Simulation summary

rev-vdW-DF2 gives Mo2N4NbZr (#10) (-0.75% biaxial strain in the (001) plane) a DOS near EF (about ±0.2 eV) of 0.311 states/eV per atom.
PBE predicts that NbO4Ti (#31) has an atomic volume of 11 A^3/atom.
LDA gives PdPtSi2 (#31) (+1.6% biaxial strain in the (001) plane) an atomic volume of 15 A^3/atom.
PBEsol predicts that LaRuSi (#129) has a frequency of the lowest Γ-point optical mode (negative values denote imaginary frequencies) of 97.46 cm⁻¹.
PBE gives sulfur (S) (#12) (remark: doubtful) a DOS near EF (about ±0.2 eV) of 0.393 states/eV per atom and an avg. Fermi velocity vF of 4.605 10⁵ m/s.
r2SCAN gives K3BiV2O8 (P-3m1) a theoretical gap between occupied and unoccupied bands at the sampled k-points (may overestimate the band gap, reported as 0 below 0.1 eV) of 3.50 eV.
PET-OMat-S (machine-learned potential) gives C2Cd2Co3Ni3 (#99) (+0.5% biaxial strain in the (110) plane) an energy difference ΔE with respect to the unstrained lattice of 0.517 meV per atom and an average in-plane stress (tensile positive) of 1.445 GPa.
PW91 gives AlInAs2 (P4/mmm) (remark: doubtful: it includes the strain energy of another functional's geometry) a formation energy of 0.1 eV/atom.
MACE-MPA-0 (machine-learned potential) gives Ga2LaMn (#123) a frequency of the lowest Γ-point optical mode (negative values denote imaginary frequencies) of 72.33 cm⁻¹.
r2SCAN predicts that cubic rubidium nickel fluoride (#221) has a cell length a of 4.059 Å, a mass density of 4.995 g/cc and a mean nearest-neighbour distance of 2.198 Å. In the lab, it shows a = 4.074 Å. In the lab, RbNiF3 (6H, P63/mmc) shows a density of 4.742 g/cm³ (single crystal, X-ray density, X-ray diffraction).
PBEsol gives NOTa (#12) (-1.6% biaxial strain in the (001) plane) a me* of 0.75 m0.
PBEsol gives MoNbS4 (#65) a formation energy of -0.7 eV/atom.
HSEsol gives Sc2Ga2SbN5 (I-4m2) a theoretical lowest direct bandgap of 1.211 eV.
PBE+D3(BJ) predicts that Al4TeSeS2 (P3m1) has an atomic volume of 24 A^3/atom.
PBE predicts that MnFeAs (P4/nmm) (-1.5% uniaxial strain along [110]) has an atomic volume of 13 A^3/atom. Experiment gives unstrained MnFeAs (P4/nmm) a volume of 14.00 Å³/atom (diffraction).
PET-OMat-S (machine-learned potential) gives AlVC2 (P3m1) a compression modulus of 170 GPa.
r2SCAN+D3(BJ) gives HfSSe (#156) (P3m1 order with 25% unlike pairs) an atomic volume of 24 A^3/atom.
PBEsol gives CuIr2 (#225) (at 20 GPa) a DOS near EF (about ±0.2 eV) of 1.329 states/eV per atom and an avg. Fermi velocity vF of 3.804 10⁵ m/s.
GW (G0W0 from PBE) predicts that GaInP2 (#156) (+1% uniaxial strain along [11-20]) has a theoretical lowest direct bandgap of 1.280 eV. In experiments on unstrained GaInP2 (alloy, F-43m), the band gap is 1.9 eV (295 K).
PBEsol gives Co2Rh (#164) a formation energy of 0.1 eV/atom.
PET-OMAD-S (machine-learned potential) predicts that BiGe2SbTe5 (#160) (remark: doubtful: it includes the strain energy of another functional's geometry) has a formation energy of -0.1 eV/atom.
PBE+D3(BJ) predicts that Mo2S7SeW2 (#156) has a hole effective mass mh* harmonically averaged over directions of 0.829 m0.
r2SCAN predicts that HfO8TiZr2 (#111) (+3% uniaxial strain along [001], other dimensions held) has a me* of 2.57 m0.
PBE predicts that MgSi2 (#164) has a formation energy of 0.1 eV/atom.
PBE gives Mg2NbO6Y (#9) an atomic volume of 13 A^3/atom.
HSE06@PBE predicts that MoS2Se2W (#187) (-3.6% biaxial strain in the (0001) plane) has a theoretical lowest direct bandgap of 1.987 eV. When MoS2Se2W (alloy, P63/mmc) is measured, the optical gap is 1.74 eV (nanostructure, UV-Vis absorbance).
GFN1-xTB (tight binding) predicts that AlIn5P6 (#115) (+1.2% uniaxial strain along [001]) has an atomic volume of 26 A^3/atom.
PET-OMat-S (machine-learned potential) gives Ce3TaO6Cl3 (P63/m) an atomic volume of 16 A^3/atom. As measured, Ce3TaO6Cl3 (P63/m) has a volume of 15.49 Å³/atom (diffraction).
SCAN gives MoN2V (#25) (on the lattice of NbVN2) a DOS near EF (about ±0.2 eV) of 0.509 states/eV per atom and an avg. Fermi velocity vF of 3.595 10⁵ m/s.
PBEsol gives IrCoAl2 (P4/mmm) (-2% uniaxial strain along [110]) an atomic volume of 12 A^3/atom.
PBE gives AlLa2Se6Ti (#123) a formation energy of -1.2 eV/atom.
PBEsol predicts that a sheet of PtSe2 has an electron affinity of 4.4 eV.